Calculated properties

SrPd2Sb2 (space group P4/nmm)
functional: r²SCAN
strontium 4d density of states at the Fermi energy per eV per strontium atom: 0.33
palladium 4d density of states at the Fermi energy per eV per palladium atom: 0.28
antimony 5s density of states at the Fermi energy per eV per antimony atom: 0.050
antimony 5p density of states at the Fermi energy per eV per antimony atom: 0.47

trigonal MnPtIrO6 (space group P-31c, No. 163)
functional: r2SCAN+U
density of states at the Fermi energy: 0.26 per eV per atom

tetragonal Hf2NiPt9 (space group P4/mmm, No. 123)
functional: r²SCAN
calculated band-gap energy (incl. SOC): 0.00 eV

trigonal PdPt3Ag2 (space group P-3m1, No. 164)
functional: r²SCAN
Pd 4d electron count per atom (filled states): 9.2
palladium 4d band centre (filled states only, Fermi level at zero): -2.52 eV
Pt 5d electron count per atom (filled states): 9.0
platinum 5d band centre (filled states only, Fermi level at zero): -2.92 eV
Ag 4d electron count per atom (filled states): 9.8
silver 4d band centre (filled states only, Fermi level at zero): -4.47 eV

tetragonal Ca2TaIr4Ga3 (space group P-4m2, No. 115)
functional: r²SCAN
formation enthalpy: -0.65 eV/atom

rhombohedral LaNiPtAl (space group R3m, No. 160)
functional: r²SCAN
Ni–Al nearest-neighbor distance: 2.51 Å
Pt–Al nearest-neighbor distance: 2.53 Å
La–Ni nearest-neighbor distance: 3.02 Å

TbFeO3 (space group Pnma)
functional: r2SCAN+U shifted to the HSE06 gap
long-wavelength limit of the optical refractive index n∞: 2.18
optical permittivity ε_opt: 4.77
refractive index at a wavelength of 589 nm: 2.26
birefringence in the long-wavelength limit: 0.045
birefringence at 589 nm: 0.053
reciprocal dispersive power: 19
observed: electronic permittivity 4.82 (orthorhombic perovskite, single crystal, along a, 300 K, infrared reflectivity fit)

Sc3RuIn3Ge2 (space group P-62m)
functional: r²SCAN
formation enthalpy: -0.59 eV/atom

monoclinic TlNbCl6 (space group C2/c, No. 15)
functional: r2SCAN+rVV10
average volume per atom: 25.7 Å^3/atom

hexagonal Sc5Sn3S (space group P6_3/mcm, No. 193)
functional: r²SCAN
Sc 3d electron count per atom (filled states): 1.9
scandium 3d band centre (filled states only, Fermi level at zero): -2.06 eV
Sn 5s electron count per atom (filled states): 1.4
tin 5s band centre (filled states only, Fermi level at zero): -7.71 eV
Sn 5p electron count per atom (filled states): 3.3
tin 5p band centre (filled states only, Fermi level at zero): -2.39 eV

Na11Li5Ba14N6 (space group F-43m)
functional: r²SCAN
Ba 5p electron count per atom (filled states): 6.0
barium 5p band centre (filled states only, Fermi level at zero): -13.89 eV
N 2p electron count per atom (filled states): 4.7
nitrogen 2p band centre (filled states only, Fermi level at zero): -1.88 eV

NaAlP (space group C2/m)
functional: r2SCAN shifted to the HSE06 gap
RI (λ = 589 nm, ⊥ ab plane): 2.91
refractive index nb at 589 nm: 3.14
na(589 nm): 3.37